Q: What does r²SCAN+rVV10 give for CuPbOS (space group P4/nmm, no. 129)?
A: The cell volume per atom is 20 Å³/atom.

Task: estimate the rMS-RPBEl result for Cr2FeGaN (space group P4/mmm) (-1.2% biaxial strain in the (001) plane) (remark: doubtful).
Answer: cell volume per atom 11 Å³/atom

Task: estimate the DFT-PBEsol result for ordered Si$_{0.125}$Ge$_{0.875}$ (space group P-4m2, no. 115).
Answer: cell volume per atom 23 Å³/atom

Q: What does DFT-PBEsol give for Co$_{2}$PtNi$_{2}$Al$_{3}$ (space group Pmm2, no. 25)?
A: The cell volume per atom is 12 Å³/atom.

Q: What does DFT (LDA) give for CClN (space group Pmmn) (at 3 GPa)?
A: The cell volume per atom is 15 Å³/atom.
In experiments on CClN (Pmmn) at ambient pressure, the volume is 21.63 Å³/atom (diffraction).

Q: What does DFT-PBEsol give for CuAu5In2 (space group Pmm2) (+1% biaxial strain in the (010) plane)?
A: The cell volume per atom is 17 Å³/atom.

Task: estimate the DFT-r2SCAN result for Zn$_{3}$In$_{2}$Se$_{6}$ (space group R3, no. 146) (+2.25% [11-20] uniaxial strain).
Answer: cell volume per atom 26 Å³/atom

Task: estimate the r²SCAN+D3(BJ) result for C$_{6}$H$_{8}$N$_{3}$O$_{5}$Re (space group P-1, no. 2) (P = 2 GPa).
Answer: cell volume per atom 9 Å³/atom
In the lab, C6H8N3O5Re (P-1) at ambient pressure shows a volume of 10.56 Å³/atom (292 K, diffraction).

Task: estimate the PET-OMat-S (machine-learned potential) result for MnCo4Al5 (space group P4/mmm) (+0.75% uniaxial strain along [100]).
Answer: cell volume per atom 12 Å³/atom

Q: What does r²SCAN+D3(BJ) give for WO$_{2}$ (space group R3m, no. 160)?
A: The cell volume per atom is 11 Å³/atom.
In experiments on WO2 (P21/c), the volume is 11.09 Å³/atom (diffraction).

Q: What does DFT-HSE06 give for Hf$_{9}$Ni$_{11}$ (space group I4/m, no. 87) (P = 2 GPa)?
A: The cell volume per atom is 15 Å³/atom.

Q: What does DFT-PBEsol give for Ag$_{2}$CuAl$_{5}$ (space group Cmmm, no. 65) (-0.75% isotropic strain within the (010) plane)?
A: The cell volume per atom is 15 Å³/atom.

Q: What does MACE-MPA-0 (machine-learned potential) give for VBO$_{3}$ (space group R-3, no. 148) (remark: not the ground state)?
A: The cell volume per atom is 9 Å³/atom.
When VBO3 (R-3c) is measured, the volume is 8.64 Å³/atom (diffraction).

Q: What does optB88-vdW give for AuAlTiSe4 (space group I-4)?
A: The cell volume per atom is 26 Å³/atom.

Task: estimate the DFT-r2SCAN result for Sr$_{3}$Hf$_{2}$S$_{7}$ (space group I4/mmm, no. 139).
Answer: cell volume per atom 25 Å³/atom

Task: estimate the HSE06+D3 result for C$_{4}$H$_{8}$N$_{2}$S$_{2}$ (space group C2/c, no. 15) (P = 6 GPa).
Answer: cell volume per atom 8 Å³/atom
When C4H8N2S2 (C2/c) at ambient pressure is measured, the volume is 9.57 Å³/atom (273 K, diffraction).

Q: What does DFT-PBEsol give for BaLuCuS$_{2}$Se (space group Cmcm, no. 63)?
A: The cell volume per atom is 23 Å³/atom.

Task: estimate the HSE06+D3 result for HSbSe$_{2}$ (space group C2/m, no. 12).
Answer: cell volume per atom 24 Å³/atom

Q: What does DFT-HSE06 give for ZnO (space group I4/m, no. 87)?
A: The cell volume per atom is 14 Å³/atom.
When ZnO (P63mc) is measured, the volume is 11.80 Å³/atom (diffraction).

Q: What does DFT-PBEsol give for V$_{3}$RhPt$_{4}$ (space group Amm2, no. 38) (P = 4 GPa)?
A: The cell volume per atom is 14 Å³/atom.

Task: estimate the PET-MAD-S 1.6 (machine-learned potential) result for Ga$_{4}$AlN$_{2}$As$_{3}$ (space group Imm2, no. 44).
Answer: cell volume per atom 17 Å³/atom

Q: What does DFT-r2SCAN give for HfNb$_{2}$Si$_{2}$C$_{5}$ (space group R3m, no. 160) (-1.5% isotropic strain within the (0001) plane)?
A: The cell volume per atom is 13 Å³/atom.

Task: estimate the PET-OMAD-S (machine-learned potential) result for CaAl2S4 (space group I422) (-1.6% uniaxial strain along [100]).
Answer: cell volume per atom 21 Å³/atom

Task: estimate the GFN1-xTB (tight binding) result for ordered Hf$_{0.125}$Ti$_{0.875}$O$_{2}$ (space group P1, no. 1) (-2% [001] uniaxial strain).
Answer: cell volume per atom 10 Å³/atom

Task: estimate the r²SCAN+D3(BJ) result for TiRe$_{2}$S$_{4}$Se$_{2}$ (space group P3m1, no. 156) (P = 1 GPa).
Answer: cell volume per atom 20 Å³/atom

Q: What does PET-MAD-S 1.6+D3(BJ) (machine-learned potential) give for NaGaCr$_{2}$O$_{8}$ (space group C2/m, no. 12) (+2.4% isotropic strain within the (100) plane)?
A: The cell volume per atom is 13 Å³/atom.

Task: estimate the DFT-PBEsol result for rock-salt YSb (space group Fm-3m).
Answer: cell volume per atom 29 Å³/atom
When it is measured, the volume is 29.28 Å³/atom (diffraction).

Q: What does PET-OMat-S (machine-learned potential) give for ordered Rb$_{1.5}$Na$_{0.5}$S (space group P-4m2, no. 115)?
A: The cell volume per atom is 36 Å³/atom.

Task: estimate the GFN1-xTB (tight binding) result for beta-Sn (space group I41/amd) (-1.2% uniaxial strain along [001]).
Answer: cell volume per atom 22 Å³/atom
Measurements on unstrained Sn (I41/amd) find a volume of 27.05 Å³/atom (diffraction).

Task: estimate the Stillinger-Weber (force field) result for CdHgZn2Te4 (space group Pm) (Pm order with 46% unlike pairs).
Answer: cell volume per atom 31 Å³/atom

Task: estimate the SevenNet-0 (machine-learned potential) result for Cu$_{3}$Co$_{4}$Ni$_{5}$ (space group Pmm2, no. 25) (P = 5 GPa).
Answer: cell volume per atom 11 Å³/atom

Task: estimate the PET-OMat-S (machine-learned potential) result for Ba2CoAuN (space group P4/mmm) (+0.5% biaxial strain in the (001) plane).
Answer: cell volume per atom 24 Å³/atom